Calculated properties

Within rVV10, C₂CuN₃ (space group Cmcm, no. 63) (remark: without LO-TO splitting) is found to have a top zone-centre optical mode of 2324 cm^-1. Experiment gives C2CuN3 (Cmcm) a highest zone-centre phonon of 2294 cm⁻¹ (powder, Raman and infrared spectroscopy).
Within hybrid DFT (HSE06), As₃Au₂Ba₃Pt (space group R32, no. 155) (remark: without LO-TO splitting) is found to have a top zone-centre optical mode of 203 cm^-1.
Sc2ZrAlC (space group P4/mmm) was studied in MACE-MPA-0 (machine-learned potential) (remark: without LO-TO splitting), where its top zone-centre optical mode equals 407 cm^-1.
I₄K₂Se (space group I4/mmm, no. 139) was studied in DFT (r2SCAN) (remark: without LO-TO splitting), where its top zone-centre optical mode equals 142 cm^-1.
Within PET-OMAD-S (machine-learned potential), CSi₂Sn₅ (space group P3m1, no. 156) (under 4 GPa) (remark: without LO-TO splitting) is found to have a top zone-centre optical mode of 707 cm^-1.
Mg₃O₈Si₂Zn (space group Cm, no. 8) (under uniaxial strain of +2% in the [001] direction) was studied in hybrid DFT (HSE06) (remark: without LO-TO splitting), where its top zone-centre optical mode equals 866 cm^-1.
Within DFT (r2SCAN), D022-type AlNi₃ (remark: without LO-TO splitting) is found to have a top zone-centre optical mode of 348 cm^-1.
Ag2AuZn3 (space group R-3m) was studied in DFT-PBEsol (remark: without LO-TO splitting), where its top zone-centre optical mode equals 307 cm^-1.
TaIrSi (space group F-43m) (-4.5% uniaxial strain along [111]) was studied in DFT (r2SCAN) (remark: without LO-TO splitting), where its top zone-centre optical mode equals 329 cm^-1.
Within PET-OMat-S (machine-learned potential), TaCuAg (space group P4/nmm) (remark: without LO-TO splitting) is found to have a top zone-centre optical mode of 204 cm^-1.
Within MACE-MPA-0 (machine-learned potential), Mg2Zn2STe3 (space group Pmm2) (on the lattice of Mg2Cd2STe3) (remark: without LO-TO splitting) is found to have a top zone-centre optical mode of 273 cm^-1.
Within rVV10, Cl (space group P2₁/c, no. 14) (under 3 GPa) (remark: without LO-TO splitting) is found to have a top zone-centre optical mode of 412 cm^-1. In experiments on Cl (Cmce) at ambient pressure, the highest zone-centre phonon is 540 cm⁻¹ (15 K, Raman spectroscopy).
CdMgPtSb (space group F-43m) was studied in hybrid DFT (HSE06) (remark: without LO-TO splitting), where its top zone-centre optical mode equals 185 cm^-1.
NTi (space group P-6m2, no. 187) was studied in hybrid DFT (HSE06) (remark: without LO-TO splitting), where its top zone-centre optical mode equals 503 cm^-1.
Within HSE12+SOC, MoPt2Zn (space group P4/mmm) (remark: without LO-TO splitting) is found to have a top zone-centre optical mode of 235 cm^-1.
LaNi₄Zn (space group Cmmm, no. 65) was studied in hybrid DFT (HSE06) (remark: without LO-TO splitting), where its top zone-centre optical mode equals 277 cm^-1.
Within PET-OMat-S (machine-learned potential), InMgPt₂ (space group I4/mmm, no. 139) (remark: without LO-TO splitting) is found to have a top zone-centre optical mode of 270 cm^-1.
Within DFT (r2SCAN), Cs₂I₆Te (space group Fm-3m, no. 225) (remark: without LO-TO splitting) is found to have a top zone-centre optical mode of 156 cm^-1.
B2 TiRh (space group Pm-3m) was studied in DFT (r2SCAN) (remark: without LO-TO splitting), where its top zone-centre optical mode equals 188 cm^-1.
Within HISS, Li2PbGeCl6 (space group R3) (remark: without LO-TO splitting) is found to have a top zone-centre optical mode of 310 cm^-1.
Al₂GaN₄Y (space group Pmm2, no. 25) (+3.6% [010] uniaxial strain, lateral dimensions fixed) was studied in DFT-PBEsol (remark: without LO-TO splitting), where its top zone-centre optical mode equals 673 cm^-1.
Within DFT-PBEsol, AsNO (space group P-4, no. 81) (remark: without LO-TO splitting) is found to have a top zone-centre optical mode of 917 cm^-1.
Zr2Nb2CN (space group P2/m) was studied in r2SCAN+D3(BJ) (remark: without LO-TO splitting), where its top zone-centre optical mode equals 640 cm^-1.
Within DFT-PBEsol, YAgSn2S4 (space group P2/m) (remark: without LO-TO splitting) is found to have a top zone-centre optical mode of 280 cm^-1.